{"formula": "GeSb2SeTe3", "sg": "Imm2", "xc": "DFT (PBE)", "a [Å]": 5.972, "lattice constant b [Å]": 6.103, "c-axis lattice parameter [Å]": 12.41, "crystallographic density D_x [g/cm³]": 5.712, "average nearest-neighbor distance [Å]": 2.797}
{"formula": "ordered Sc0.875Al0.125N", "sg": "C2/m", "case": "+1.5% strain applied along the [010] axis", "xc": "DFT (PBEsol)", "a [Å]": 13.61, "lattice constant b [Å]": 3.174, "c-axis lattice parameter [Å]": 10.34, "crystallographic density D_x [g/cm³]": 4.313, "average nearest-neighbor distance [Å]": 2.185, "smallest first-neighbour distance of nitrogen [Å]": 2.153}
{"formula": "RuCoNi2Si8", "sg": "Cmmm", "case": "biaxially strained by +2.25% in the (001) plane", "xc": "DFT (PBE)", "a [Å]": 7.946, "lattice constant b [Å]": 11.21, "c-axis lattice parameter [Å]": 3.755, "crystallographic density D_x [g/cm³]": 4.983, "average nearest-neighbor distance [Å]": 2.362, "smallest first-neighbour distance of silicon [Å]": 2.348}
{"formula": "Fe2Pt3Ni3", "sg": "P4mm", "case": "biaxially strained by -1.5% in the (001) plane", "xc": "DFT (PBEsol)", "a [Å]": 3.689, "c-axis lattice parameter [Å]": 7.306, "crystallographic density D_x [g/cm³]": 14.58, "average nearest-neighbor distance [Å]": 2.521, "smallest first-neighbour distance of platinum [Å]": 2.553, "maximum first-shell bond length around platinum [Å]": 2.755}
{"formula": "HfZr2Ti2N5", "sg": "Immm", "case": "+0.5% biaxial strain in the (001) plane", "xc": "DFT (PBEsol)", "a [Å]": 3.136, "lattice constant b [Å]": 4.447, "c-axis lattice parameter [Å]": 15.60, "crystallographic density D_x [g/cm³]": 8.043, "average nearest-neighbor distance [Å]": 2.188, "smallest first-neighbour distance of hafnium [Å]": 2.189}
{"formula": "PbGeAs2", "sg": "R3m", "xc": "PBE+D3(BJ)", "a [Å]": 3.978, "c-axis lattice parameter [Å]": 26.27, "crystallographic density D_x [g/cm³]": 5.946, "average nearest-neighbor distance [Å]": 2.528}
{"formula": "ScNbNi2", "sg": "Pm", "case": "-2.4% strain applied along the [100] axis", "xc": "DFT (PBEsol)", "a [Å]": 2.918, "lattice constant b [Å]": 4.148, "c-axis lattice parameter [Å]": 5.042, "crystallographic density D_x [g/cm³]": 7.252, "average nearest-neighbor distance [Å]": 2.596, "smallest first-neighbour distance of scandium [Å]": 2.607}
{"formula": "Pd3Ni2Sb2", "sg": "Ibam", "xc": "DFT (PBE)", "a [Å]": 6.699, "lattice constant b [Å]": 11.96, "c-axis lattice parameter [Å]": 5.564}
{"formula": "MoSi3C4", "sg": "Cm", "case": "-2% uniaxial strain along [001]", "xc": "DFT (PBE)", "a [Å]": 20.88, "lattice constant b [Å]": 3.169, "c-axis lattice parameter [Å]": 5.414, "crystallographic density D_x [g/cm³]": 4.272, "average nearest-neighbor distance [Å]": 1.906, "smallest first-neighbour distance of carbon [Å]": 1.856}
{"formula": "CsRbFeO2", "sg": "P2_12_12_1", "xc": "PBE+U", "a [Å]": 5.856, "lattice constant b [Å]": 6.987, "c-axis lattice parameter [Å]": 13.49}
{"formula": "TiNiGe", "sg": "Pnma", "case": "-1.2% biaxial strain in the (010) plane", "xc": "DFT (PBEsol)", "a [Å]": 6.105, "lattice constant b [Å]": 3.755, "c-axis lattice parameter [Å]": 6.990, "crystallographic density D_x [g/cm³]": 7.428, "average nearest-neighbor distance [Å]": 2.421, "smallest first-neighbour distance of nickel [Å]": 2.339, "experiment": "TiNiGe (Pnma): a = 6.244, b = 3.747, c = 7.147 Å (powder, experimental cell quoted from ICSD 53862, on the paper's own axes); unstrained TiNiGe (NiTiSi type, Pnma): density 7.11 g/cm³ (293 K, X-ray density, X-ray diffraction)"}
{"formula": "WSeS", "sg": "P-3m1", "case": "+1.2% strain applied along the [1-100] axis", "xc": "PBE+D3(BJ)", "a [Å]": 3.242, "c-axis lattice parameter [Å]": 24.89, "crystallographic density D_x [g/cm³]": 8.707, "average nearest-neighbor distance [Å]": 2.473, "smallest first-neighbour distance of sulfur [Å]": 2.420, "maximum first-shell bond length around sulfur [Å]": 2.431}
{"formula": "SrCaPt3O8", "sg": "R3m", "case": "-1.6% strain applied along the [11-20] axis", "xc": "DFT (PBE)", "a [Å]": 6.353, "c-axis lattice parameter [Å]": 15.87, "crystallographic density D_x [g/cm³]": 7.638, "average nearest-neighbor distance [Å]": 2.091, "smallest first-neighbour distance of strontium [Å]": 2.387, "maximum first-shell bond length around strontium [Å]": 2.542}
{"formula": "Y3In2Al3N8", "sg": "Cm", "case": "biaxially strained by -0.8% in the (001) plane", "xc": "DFT (PBEsol)", "a [Å]": 20.87, "lattice constant b [Å]": 3.178, "c-axis lattice parameter [Å]": 5.633, "crystallographic density D_x [g/cm³]": 6.160, "average nearest-neighbor distance [Å]": 2.166, "smallest first-neighbour distance of nitrogen [Å]": 2.070}
{"formula": "CdZnSeTe", "sg": "P3m1", "case": "+0.8% strain applied along the [11-20] axis", "xc": "DFT (PBEsol)", "a [Å]": 4.290, "c-axis lattice parameter [Å]": 7.029, "crystallographic density D_x [g/cm³]": 5.666, "average nearest-neighbor distance [Å]": 2.541, "smallest first-neighbour distance of cadmium [Å]": 2.641, "maximum first-shell bond length around cadmium [Å]": 2.805}
{"formula": "TiMoN2", "sg": "P-6", "case": "biaxially strained by +4.5% in the (0001) plane", "xc": "DFT (PBEsol)", "a [Å]": 5.287, "c-axis lattice parameter [Å]": 5.444, "crystallographic density D_x [g/cm³]": 6.495, "average nearest-neighbor distance [Å]": 2.058, "smallest first-neighbour distance of nitrogen [Å]": 2.018, "maximum first-shell bond length around nitrogen [Å]": 2.144}
{"formula": "Sb2Se2Te", "sg": "R3m", "case": "biaxially strained by +2% in the (0001) plane", "xc": "PBE+D3(BJ)", "a [Å]": 4.190, "c-axis lattice parameter [Å]": 27.97, "crystallographic density D_x [g/cm³]": 6.199, "average nearest-neighbor distance [Å]": 2.927, "smallest first-neighbour distance of selenium [Å]": 2.844, "maximum first-shell bond length around selenium [Å]": 3.024, "experiment": "unstrained Sb2Se2Te (R3m): a = 4.112, c = 29.495 Å (diffraction)"}
{"formula": "ordered Hf0.5Zr0.5O2", "sg": "Pc", "case": "biaxially strained by +0.5% in the (010) plane", "xc": "r2SCAN meta-GGA", "a [Å]": 5.160, "lattice constant b [Å]": 5.181, "c-axis lattice parameter [Å]": 5.339, "crystallographic density D_x [g/cm³]": 7.871, "average nearest-neighbor distance [Å]": 2.079, "smallest first-neighbour distance of zirconium [Å]": 2.046}
{"formula": "VWSi4", "sg": "Cmmm", "case": "-0.5% strain applied along the [100] axis", "xc": "r2SCAN meta-GGA", "a [Å]": 4.466, "lattice constant b [Å]": 7.787, "c-axis lattice parameter [Å]": 4.484, "crystallographic density D_x [g/cm³]": 7.392, "average nearest-neighbor distance [Å]": 2.564, "smallest first-neighbour distance of vanadium [Å]": 2.578}
{"formula": "CaGa5", "sg": "F-43m", "case": "pressurized to 0.5 GPa", "xc": "DFT (PBE)", "a [Å]": 7.889, "crystallographic density D_x [g/cm³]": 5.258, "average nearest-neighbor distance [Å]": 2.940, "smallest first-neighbour distance of calcium [Å]": 3.272, "maximum first-shell bond length around calcium [Å]": 3.416, "ΔV/V [%]": -1.051}
{"formula": "La2RuAlO6", "sg": "I4/m", "case": "+1.2% strain applied along the [001] axis", "xc": "DFT (PBE)", "a [Å]": 5.465, "c-axis lattice parameter [Å]": 7.976, "crystallographic density D_x [g/cm³]": 6.995, "average nearest-neighbor distance [Å]": 2.043, "smallest first-neighbour distance of lanthanum [Å]": 2.503, "maximum first-shell bond length around lanthanum [Å]": 2.733}
{"formula": "ZrPdTe4", "sg": "P2/m", "xc": "rev-vdW-DF2", "a [Å]": 6.313, "lattice constant b [Å]": 4.009, "c-axis lattice parameter [Å]": 6.542, "crystallographic density D_x [g/cm³]": 7.106, "average nearest-neighbor distance [Å]": 2.801, "β (conventional cell) [deg]": 92.50}
{"formula": "ordered Sb2Te0.5Se0.5", "sg": "P-3m1", "xc": "DFT (PBEsol)", "a [Å]": 4.165, "c-axis lattice parameter [Å]": 22.96, "crystallographic density D_x [g/cm³]": 6.678, "average nearest-neighbor distance [Å]": 2.931, "smallest first-neighbour distance of selenium [Å]": 2.909, "maximum first-shell bond length around selenium [Å]": 3.151}
{"formula": "monoclinic InGaO3", "sg": "C2/m", "case": "-0.8% biaxial strain in the (001) plane", "xc": "DFT (PBEsol)", "a [Å]": 12.90, "lattice constant b [Å]": 3.207, "c-axis lattice parameter [Å]": 6.054, "crystallographic density D_x [g/cm³]": 6.301, "average nearest-neighbor distance [Å]": 1.900, "smallest first-neighbour distance of oxygen [Å]": 1.829}
{"formula": "ordered Mg0.5Zn0.5F2", "sg": "Cmmm", "case": "-1.6% strain applied along the [010] axis", "xc": "DFT-LDA", "a [Å]": 6.471, "lattice constant b [Å]": 6.402, "c-axis lattice parameter [Å]": 3.071, "crystallographic density D_x [g/cm³]": 4.326, "average nearest-neighbor distance [Å]": 1.954, "smallest first-neighbour distance of magnesium [Å]": 1.926}
{"formula": "Ti4InAlC2", "sg": "P-6m2", "xc": "DFT (PBE)", "a [Å]": 3.106, "c-axis lattice parameter [Å]": 13.96, "crystallographic density D_x [g/cm³]": 5.089, "average nearest-neighbor distance [Å]": 2.328}
{"formula": "InScO3", "sg": "P3m1", "case": "biaxially strained by +2.4% in the (11-20) plane", "xc": "r2SCAN meta-GGA", "a [Å]": 3.427, "c-axis lattice parameter [Å]": 6.107, "crystallographic density D_x [g/cm³]": 5.687, "average nearest-neighbor distance [Å]": 2.124, "smallest first-neighbour distance of oxygen [Å]": 1.999, "maximum first-shell bond length around oxygen [Å]": 2.999}
{"formula": "ZrMoP", "sg": "P-62m", "xc": "DFT (PBEsol)", "a [Å]": 6.881, "c-axis lattice parameter [Å]": 3.416, "crystallographic density D_x [g/cm³]": 7.756, "average nearest-neighbor distance [Å]": 2.564}
{"formula": "Co3PtSi4", "sg": "R3", "case": "+2% uniaxial strain along [0001]", "xc": "DFT (PBE)", "a [Å]": 6.372, "c-axis lattice parameter [Å]": 8.118, "crystallographic density D_x [g/cm³]": 8.449, "average nearest-neighbor distance [Å]": 2.369, "smallest first-neighbour distance of platinum [Å]": 2.430, "maximum first-shell bond length around platinum [Å]": 2.807}
{"formula": "CdCr2S4 thiospinel", "case": "treated as non-magnetic", "xc": "DFT-LDA", "a [Å]": 9.861, "crystallographic density D_x [g/cm³]": 4.775, "average nearest-neighbor distance [Å]": 2.329, "experiment": "CdCr2S4 (spinel, Fd-3m): density 4.23 g/cm³ (experimental density); CdCr2S4 (spinel, Fd-3m): a = 10.21 Å"}
{"formula": "LiMnAu2", "sg": "Fm-3m", "case": "pressurized to 2 GPa", "xc": "DFT (PBEsol)", "a [Å]": 6.182, "crystallographic density D_x [g/cm³]": 12.81, "average nearest-neighbor distance [Å]": 2.677, "average Mn-site bond length (8 nearest neighbors) [Å]": 2.677}
{"formula": "ZnSiO3", "sg": "Cm", "case": "biaxially strained by +1% in the (001) plane", "xc": "DFT (PBEsol)", "a [Å]": 12.05, "lattice constant b [Å]": 2.840, "c-axis lattice parameter [Å]": 6.166, "crystallographic density D_x [g/cm³]": 4.657, "average nearest-neighbor distance [Å]": 1.747, "smallest first-neighbour distance of zinc [Å]": 1.831, "experiment": "unstrained ZnSiO3 (amorphous): density 3.86 g/cm³ (glass)"}